Task: estimate the r2SCAN meta-GGA result for the (10-1) surface of Sn2(AsO4)(PO4)(OH)2·2H2O [P1] (remark: may be polar).
Answer: surface energy 0.57 J m-2

Task: estimate the r2SCAN+rVV10 result for Hf<sub>2</sub>Si<sub>2</sub>SbTe [P4/nmm, tetragonal].
Answer: total magnetic moment per atom 0.00 μB per atom

Q: What does r2SCAN meta-GGA give for Cs<sub>3</sub>Sc<sub>7</sub>Zr<sub>3</sub>S<sub>15</sub> [Cm, monoclinic]?
A: The total magnetic moment per atom is 0.00 μB per atom.

Q: What does r2SCAN meta-GGA give for Mo<sub>2</sub>Ga<sub>2</sub>C [P6<sub>3</sub>/mmc, hexagonal]?
A: The modulus of rigidity (G) is 94 GPa and the E-modulus is 237 GPa.

Q: What does r2SCAN meta-GGA give for NaLa2Lu3 [P-3m1]?
A: The modulus of rigidity (G) is 13 GPa and the E-modulus is 34 GPa.

Q: What does r2SCAN meta-GGA give for PaSbO<sub>4</sub> [Pna2<sub>1</sub>, orthorhombic]?
A: The enthalpy of formation is -2.80 eV/atom.

Q: What does r2SCAN meta-GGA give for Zr3O3N2 [P-1]?
A: The enthalpy of formation is -2.88 eV/atom.

Q: What does HSE06 hybrid DFT give for PbZn<sub>2</sub>Re<sub>2</sub>TeO<sub>14</sub> [P-31c, trigonal]?
A: The calculated E<sub>gap</sub> is 3.36 eV.

Task: estimate the HSEsol result for CaZnGa<sub>4</sub>O<sub>8</sub> [F-43m, cubic].
Answer: calculated E<sub>gap</sub> 4.38 eV

Task: estimate the r2SCAN meta-GGA result for Li<sub>4</sub>WO<sub>5</sub> [P-1, triclinic].
Answer: V/N 8.8 A^3/atom

Q: What does vdW-DF3-opt2 give for CaMoS<sub>4</sub> [C2/m, monoclinic]?
A: The calculated E<sub>gap</sub> is 1.11 eV.

Task: estimate the r2SCAN meta-GGA result for NiIr<sub>2</sub>O<sub>6</sub>(11-21) [P321, trigonal].
Answer: surface energy 1.61 J m-2

Task: estimate the r2SCAN meta-GGA result for AgBiF<sub>4</sub> [I4<sub>1</sub>/amd, tetragonal].
Answer: total magnetic moment per atom 0.00 μB per atom

Task: estimate the r2SCAN meta-GGA result for NaBeN [Cmce, orthorhombic].
Answer: V/N 10.8 A^3/atom

Task: estimate the r2SCAN meta-GGA result for NaLiMgSiTe<sub>4</sub> [I-4, tetragonal].
Answer: V/N 32.3 A^3/atom

Q: What does r2SCAN meta-GGA give for Zr<sub>3</sub>Ta<sub>2</sub>N<sub>6</sub> [P-3m1, trigonal]?
A: The ρ<sub>calc</sub> is 8.89 g cm⁻³, the formation energy ΔE<sub>cp</sub> relative to the most competing phases is 155 meV per atom, the atomisation energy per atom is 7.11 eV/atom and the DOS at E<sub>F</sub> is 0.24 per eV per atom.

Q: What does r2SCAN meta-GGA give for Th<sub>2</sub>HfTaON<sub>5</sub>(11-3) [Pc, monoclinic]?
A: The surface energy is 1.72 J m-2.

Q: What does r2SCAN meta-GGA give for Zr<sub>35</sub>WReAl<sub>17</sub>C<sub>18</sub> [P3m1, trigonal]?
A: The V/N is 17.1 A^3/atom.

Task: estimate the r2SCAN meta-GGA result for KW<sub>5</sub>ReAsTe<sub>7</sub>(001) [P1, triclinic] (remark: on the K side of (001), next to Re).
Answer: dissociative adsorption barrier of gas-phase CH<sub>4</sub> (r2SCAN) 0.69 eV, energy barrier for CH<sub>4</sub> dissociation from the molecularly adsorbed state (r²SCAN) 0.81 eV and CH<sub>4</sub> dissociation TS energy (r2SCAN) 0.69 eV

Q: What does HSE06 hybrid DFT give for PbBi<sub>2</sub>Te<sub>7</sub> [P-3m1, trigonal]?
A: The calculated minimum direct band gap is 0.83 eV.

Task: estimate the r2SCAN+rVV10 result for Ag<sub>7</sub>MnGaSn<sub>3</sub>Te<sub>4</sub>Se<sub>8</sub> [P1, triclinic].
Answer: highest magnetic moment on any atom 4.27 μB, saturation magnetization 0.00 T and energy of the lowest non-ferromagnetic order relative to the ferromagnetic state -4 meV per magnetic atom

Q: What does r2SCAN meta-GGA give for LiYO<sub>2</sub>(0001) [R-3m, rhombohedral]?
A: The ionization energy is 4.82 eV.

Task: estimate the HSE06 hybrid DFT result for ordered Cd<sub>0.25</sub>Zn<sub>0.75</sub>O [P3m1, trigonal].
Answer: calculated E<sub>gap</sub> 1.75 eV
When Cd0.25Zn0.75O (alloy, P63mc) is measured, the band gap is 2.46 eV (film, near-band-edge luminescence).

Q: What does DD-r2SCANH with spin-orbit coupling give for Ba3Ge2Si2Te [Cm]?
A: The E<sub>g</sub>^dir − E<sub>g</sub> (DD-r2SCANH) is 0.00 eV.